First-principles data

When Ir1 Mo1 Si1 in #189 is calculated with r2SCAN, the mean atomic volume is 14.2 Å³ per atom.
When Al1 Co2 Cu4 in #160 is calculated with HSE06, the net magnetization is 0.53 μ_B/atom.
When Ba2 Cu3 O5 in #65 is calculated with vdW-DF3-opt2, the N(E) within ~0.2 eV of EF is 0.337 states/eV per atom.
When L12 LuPd3 is calculated with PBEsol, the mean atomic volume is 16.2 Å³ per atom. Measurements on it find a volume of 16.35 Å³/atom (diffraction).